First-principles data

At the HSE06 level, CGeSiSn (No. 156) (remark: without LO-TO splitting) shows a highest optical phonon frequency at Γ of 715 cm-1.

At the rVV10 level, cinnabar-type HgO (under biaxial strain of +3% in the (11-20) plane) shows a frequency of the lowest Γ-point optical mode (negative values denote imaginary frequencies) of 33.35 cm-1.

At the r²SCAN level, InLiTe2 (No. 156) shows a calculated density of 5.223 g/cm3, a mean nearest-neighbour distance of 2.822 Å, an a-axis length of 4.293 Å, a cell length c of 7.509 Å and a mean In-site bond distance (CN = 6) of 3.004 Å. In the lab, InLiTe2 (tetragonal, I-42d) shows a density of 4.87 g/cm³.

At the PET-OMAD-S (machine-learned potential) level, α-Ta shows an atomic volume of 18 Å^3/atom. In the lab, it shows a volume of 18.06 Å³/atom (diffraction).